Simulation summary

r²SCAN run on HfMoTc(100) (Imma, orthorhombic) finished: surface energy per unit area = 2.8 J/m2
HSE06 run on OsIn32As7P24 (P2, monoclinic) finished: computed electronic band gap = 1.3 eV
r²SCAN run on Ni3Cu (I4/mmm, tetragonal), C_i finished: C–host binding energy for a single guest atom = -0.88 eV, partial atomic volume of a single added C atom = 7.5 Å^3, change in total cell magnetisation on addition of one carbon atom = -2.29 Bohr magnetons
an optimally tuned hybrid (PBE-based, with a spin-orbit correction) run on RbY2CuS4 (Cmcm, orthorhombic) finished: computed Eg^dir − Eg (optimally tuned hybrid) = 0.16 eV
r²SCAN run on CuGeAsS (Pmn21), (100) surface (remark: on (100), nearest to As and Ge) finished: dissociative adsorption barrier of gas-phase H2 (r2SCAN) = 0.394 eV, H2 dissociation TS energy (r2SCAN) = 0.39 eV
vdW-DF-cx run on BiInTe (P-3m1, trigonal) finished: ρ_calc = 7.06 g/cm^3, energy relative to competing phases = 51 meV atom⁻¹, DOS(EF) = 0.09 per eV per atom
DD-r²SCANH with spin-orbit coupling run on Ba2Sc2O5 (Ima2, orthorhombic) finished: smallest vertical gap relative to the band gap Eg, both from DD-r2SCANH = 0.00 eV
r²SCAN run on ZrPd4Au4 (I4/mmm), (110) surface finished: r²SCAN adsorption energy E_ads of molecularly adsorbed H2S = -0.52 eV
r²SCAN run on Cu2BeGeS4 (I-4), neutral Cu vacancy finished: ΔM_tot per vacancy = 0.00 Bohr magnetons
RPBE run on Cu3Pd13S7 (R3m, rhombohedral) (remark: on (11−20)) finished: RPBE electric double-layer capacitance = 14.5 μF/cm², potential of zero charge (RPBE) = -0.08 V
r²SCAN run on Hf3P (P42/n), (121) surface finished: surface energy per unit area = 2.1 J/m2
r²SCAN+rVV10 run on Sc4Te5S (C2/m), neutral S vacancy finished: ΔM_tot per vacancy = 1.03 Bohr magnetons
the study of a defect (r²SCAN, against HSE06's band edges) run on stannite Cu2MgSnS4, V_S finished: energy of formation of the defect with the Fermi energy at the gap centre, in the growth limit that favours it = 1.26 eV
r²SCAN run on Nd2Mn3CuGe4 (P-4m2, tetragonal) (remark: 4f moments left out) finished: largest site-resolved magnetic moment = 3.68 Bohr magnetons, spontaneous magnetization = 0.00 T, magnitude of the spin polarisation P at the Fermi energy = 0.00 %, energy of the lowest non-ferromagnetic order relative to the ferromagnetic state = -16 meV per magnetic atom
HISS run on ZnGeO3 ilmenite finished: band gap calculated with HISS = 5.52 eV, computed excess of the smallest direct bandgap over the fundamental bandgap at the HISS level = 0.19 eV
PBEsol run on Y2NiGaSn5(113) (Amm2, orthorhombic), treated as non-magnetic finished: surface energy per unit area = 0.9 J/m2
r²SCAN+rVV10 run on ZnBeSe2 (Pna2_1, orthorhombic) finished: flatness of the equilibrium crystal shape = 1.01, mean surface energy of the equilibrium morphology = 0.657 J/m2, formation energy of a 5-nanometer particle = -0.765 eV atom⁻¹
r²SCAN+rVV10 run on Cu2ZnSnS4 (Pc) finished: formation energy = -0.6 eV atom⁻¹; vs lab value: Cu2ZnSnS4 (I-4): formation enthalpy = -467.6 kJ/mol
r²SCAN run on NaNiAsO4 (R-3) finished: shear modulus = 38 GPa, E = 97 GPa
r²SCAN run on Zr2Ni7 (C2/m), (011) surface, no spin finished: surface energy per unit area = 2.5 J/m2
r²SCAN+U run on Li4V5O10 (P-1, triclinic) finished: formation energy = -2.5 eV atom⁻¹
r²SCAN run on ErWC2(102) (Pnma, orthorhombic) finished: surface energy per unit area = 2.0 J/m2
r²SCAN+U run on ZnNiGe2O6 (C2/c, monoclinic) finished: largest site-resolved magnetic moment = 1.71 Bohr magnetons, spontaneous magnetization = 0.00 T, energy of the lowest non-ferromagnetic order relative to the ferromagnetic state = -2 meV per magnetic atom
r²SCAN+U run on Ba16Mn7ZrO32 (C2/m, monoclinic) finished: formation energy = -2.7 eV atom⁻¹
the study of adsorption in HSE06+D4 (starting from r²SCAN's structures) run on Li4Ca3P4 (Immm), (110) surface finished: adsorption energy E_ads of CO calculated using HSE06 with the D4 dispersion correction = -0.95 eV
HSE06 run on Ba2MoO5 (P1, triclinic) finished: formation energy = -2.6 eV atom⁻¹
PBE0 run on Y15FeO16(O2)8 (Cm, monoclinic) finished: ρ_calc = 5.22 g/cm^3, energy relative to competing phases = 51 meV atom⁻¹
r²SCANh run on Al15C8BiS8 (C2) finished: computed electronic band gap = 0.7 eV
HSE06 run on Sr2Cu2CoO2S2 (I4/mmm) finished: net spin moment = 0.0 μB per atom
r²SCAN+rVV10 run on K2PdF5(100) (P4/mmm, tetragonal) (remark: about 2.5 eV more on a face of like energy) finished: electron affinity (semilocal DFT) = 2.70 eV, VBM depth below vacuum (semi-local functional) = 3.82 eV
r²SCAN run on GdNi2Sn (Pmma) (remark: the magnetic order is undecided) finished: net spin moment = 1.8 μB per atom
r²SCAN+rVV10 run on LaInSe3 (Pnma, orthorhombic) finished: net spin moment = 0.0 μB per atom